First-principles data

r2SCAN run on Gd₃SbO₃ [C2/m, no. 12] (remark: without LO-TO splitting) finished: highest-frequency Γ mode without LO–TO splitting = 521 cm-1
r2SCAN+U run on BaCrF5 [C2/c] (remark: has imaginary modes; without LO-TO splitting) finished: highest-frequency Γ mode without LO–TO splitting = 584 cm-1
r2SCAN run on Gd₂Si₄CN₆ [P2₁/c, no. 14] (remark: without LO-TO splitting) finished: highest-frequency Γ mode without LO–TO splitting = 1019 cm-1
r2SCAN run on Ba3Y2OsO9 [P-3m1] (remark: has imaginary modes; without LO-TO splitting) finished: highest-frequency Γ mode without LO–TO splitting = 787 cm-1
r2SCAN run on Heusler Co₂VSi (remark: without LO-TO splitting) finished: highest-frequency Γ mode without LO–TO splitting = 329 cm-1
r2SCAN run on SrCuP2O7 [P21/c] (remark: without LO-TO splitting) finished: highest-frequency Γ mode without LO–TO splitting = 1193 cm-1
r2SCAN+U run on Mg₃NiO₄ [Cmmm, no. 65] (remark: without LO-TO splitting) finished: highest-frequency Γ mode without LO–TO splitting = 584 cm-1
r2SCAN+rVV10 run on Cs2TaCl6 [Fm-3m] (remark: without LO-TO splitting) finished: highest-frequency Γ mode without LO–TO splitting = 337 cm-1
r2SCAN run on Y₂ZnRhO₆ [P2₁/c, no. 14] (remark: without LO-TO splitting) finished: highest-frequency Γ mode without LO–TO splitting = 638 cm-1
r2SCAN+U run on CsTlNiF₆ [Imma, no. 74] (remark: has imaginary modes; without LO-TO splitting) finished: highest-frequency Γ mode without LO–TO splitting = 542 cm-1
r2SCAN+rVV10 run on RbDyS₂ [R3̄m, no. 166] (remark: without LO-TO splitting) finished: highest-frequency Γ mode without LO–TO splitting = 280 cm-1
r2SCAN run on CaAg₂HfF₈ [Pmmm, no. 47] (remark: has imaginary modes; without LO-TO splitting) finished: highest-frequency Γ mode without LO–TO splitting = 524 cm-1
r2SCAN run on Ba₂Ti₄O₉F₂ [C2/m, no. 12] (remark: without LO-TO splitting) finished: highest-frequency Γ mode without LO–TO splitting = 865 cm-1
r2SCAN run on Cm₆HfO₁₂ [R3̄, no. 148] (remark: without LO-TO splitting) finished: highest-frequency Γ mode without LO–TO splitting = 675 cm-1
r2SCAN run on Y₃BiO₇ [P1̄, no. 2] (remark: without LO-TO splitting) finished: highest-frequency Γ mode without LO–TO splitting = 686 cm-1
r2SCAN+rVV10 run on PdSeO₃ [P2₁/m, no. 11] (remark: without LO-TO splitting) finished: highest-frequency Γ mode without LO–TO splitting = 780 cm-1
r2SCAN run on pyrochlore Cd₂Os₂O₇ (remark: without LO-TO splitting) finished: highest-frequency Γ mode without LO–TO splitting = 803 cm-1 [expt.: highest zone-centre phonon = 774 cm⁻¹ (roughly, at 15 K, by Raman scattering, on a single crystal)]
r2SCAN+rVV10 run on GeSbP [Pm] (remark: without LO-TO splitting) finished: highest-frequency Γ mode without LO–TO splitting = 368 cm-1
r2SCAN run on HfTiO₄ [P2/c, no. 13] (remark: without LO-TO splitting) finished: highest-frequency Γ mode without LO–TO splitting = 792 cm-1
r2SCAN run on alpha-BeSO₄ (remark: without LO-TO splitting) finished: highest-frequency Γ mode without LO–TO splitting = 1136 cm-1
r2SCAN run on MgV₂O₆ [C2/m, no. 12] (remark: without LO-TO splitting) finished: highest-frequency Γ mode without LO–TO splitting = 1013 cm-1 [expt.: highest zone-centre phonon = 922 cm⁻¹ (monoclinic brannerite-type, powder, 300 K, Raman)]
r2SCAN+rVV10 run on Sr₃BiN [Pm3̄m, no. 221] (remark: without LO-TO splitting) finished: highest-frequency Γ mode without LO–TO splitting = 243 cm-1
r2SCAN run on BaSb2O6 [P-31m] (remark: without LO-TO splitting) finished: highest-frequency Γ mode without LO–TO splitting = 661 cm-1
r2SCAN run on CaHPO4 [P1] (remark: without LO-TO splitting) finished: highest-frequency Γ mode without LO–TO splitting = 2899 cm-1
r2SCAN+U+rVV10 run on vacancy-ordered double perovskite Cs₂WCl₆ [Fm3̄m, no. 225] (remark: without LO-TO splitting) finished: highest-frequency Γ mode without LO–TO splitting = 335 cm-1 [expt.: highest zone-centre phonon = 345 cm⁻¹ (powder, Raman)]
r2SCAN run on Mg2C3 [C2/m] (remark: without LO-TO splitting) finished: highest-frequency Γ mode without LO–TO splitting = 1731 cm-1
r2SCAN+U+rVV10 run on Sn2MoF8 [P-1] (remark: without LO-TO splitting) finished: highest-frequency Γ mode without LO–TO splitting = 611 cm-1
r2SCAN run on SrGa2O4 [P21] (remark: without LO-TO splitting) finished: highest-frequency Γ mode without LO–TO splitting = 790 cm-1
r2SCAN+U run on Magnéli phase V₆O₁₁ (remark: without LO-TO splitting) finished: highest-frequency Γ mode without LO–TO splitting = 757 cm-1
r2SCAN run on CuAs₂O₆ [C2/c, no. 15] (remark: has imaginary modes; without LO-TO splitting) finished: highest-frequency Γ mode without LO–TO splitting = 926 cm-1
r2SCAN run on PbTi₂O₅ [Pmmn, no. 59] (remark: without LO-TO splitting) finished: highest-frequency Γ mode without LO–TO splitting = 870 cm-1
r2SCAN run on Sr₂GeO₄ [Pnma, no. 62] (remark: has imaginary modes; without LO-TO splitting) finished: highest-frequency Γ mode without LO–TO splitting = 812 cm-1